Calculated properties

1. Sr-Zn-Sn compound Sr₃Zn₂Sn₂ (Immm), neutral V_Sr (12-fold site), periodic cell with 35 atoms: HSE06 density of states within about 0.4 eV of the Fermi energy 0.386 states/eV per atom
2. ordered Ge₀.₂₅Si₀.₇₅ (P31m): r2SCAN unit-cell parameter a 6.698 Å, lattice constant c 6.396 Å
3. ordered Ba₀.₅Sr₁.₅Ir₄CuSb₃ (Fmm2): PBEsol density of states within about 0.4 eV of the Fermi energy 0.521 states/eV per atom, enthalpy of mixing ΔH_mix from the P4̄m2 end members Sr₂Ir₄CuSb₃ and Ba₂Ir₄CuSb₃ 0.541 meV/atom
4. pyrite-type MgO₂, Ba_Mg, substitution level 1/16: OFR2 substitutional energy 1.57 eV
5. HfTi2VO8 (Immm): r2SCAN total magnetic moment per atom 0.08 μB per atom
6. hafnium boride HfB₁₂ (Fm3̄m), Ga_B, 2.08% Ga doping: r2SCAN unit-cell parameter a 7.447 Å, average distance from the dopant site to its 5 nearest neighbors 2.019 Å, ΔV_atom/V_atom 3.054 %
7. Sr-Co-Al compound SrCo₂Al₉ (P6/mmm), Zn_Co, substitution level 1/4: optB88-vdW (remark: doubtful: it includes the strain energy of another functional's geometry) substitutional energy 3.00 eV
8. CaMoO4 (I41/amd), V substituting for Mo, 1 in 6: HSE06 calculated widest band gap in the vicinity of the Fermi level 3.871 eV, calculated energy gap between occupied and unoccupied states 1.102 eV, total spin magnetic moment of the cell 1 Bohr magnetons, maximum site-projected spin moment 0.272 Bohr magnetons; vs experiment: undoped CaMoO4 (tetragonal scheelite, I41/a): band gap = 4.5 eV (single crystal, optical absorption)
9. gold gallium sulfide AuGaS₂ (Cc), (010) facet, 16.8 Å thick layer: r2SCAN+D3(BJ)-ATM+SOC (remark: doubtful: it includes the strain energy of another functional's geometry) surface energy per unit area 0.46 J m⁻²
10. ordered Zn₀.₇₅Cd₀.₂₅GeN₂ (P1): PBEsol mean atomic volume 11.8 Å³ per atom
11. ordered In₀.₅Ga₁.₅NAs (Cmm2), O_N, substitution level 1/8: HSE06 substitutional energy -2.77 eV
12. Ni-Ag-In compound Ni₄Ag₃In₃ (P3̄m1), neutral Niᵢ, 30 atoms per supercell, pure elements as reference: MACE-MPA-0 (machine-learned potential) E_f -0.10 eV
13. MgNiSi (P4/nmm), neutral Mg interstitial, 48-atom cell, from the pure elements: r2SCAN+rVV10 (remark: doubtful: a label or description may not fit the structure that was computed) E_f 1.10 eV
14. Sc2RuNi (Fm-3m): r2SCAN+rVV10 formation enthalpy -0.59 eV atom⁻¹
15. Ti-Mo-Mn compound Ti₅MoMn₆, (001) thin film, ≈12-Å-thick layer, film plane {110} in the underlying cubic frame, outermost Ti exchanged for Hf: r2SCAN (remark: doubtful) density of states within about 0.2 eV of the Fermi energy 0.579 states/eV per atom, DOS spin polarization near E_F -48.84 %, maximum site-projected spin moment 2.752 Bohr magnetons
16. titanium molybdenum germanide TiMo₂Ge₆ (C222), neutral Ti_Ge (next to 5 Ge, 2 Mo and 3 Ti), periodic cell with 36 atoms: HSE06 density of states within about 0.4 eV of the Fermi energy 0.277 states/eV per atom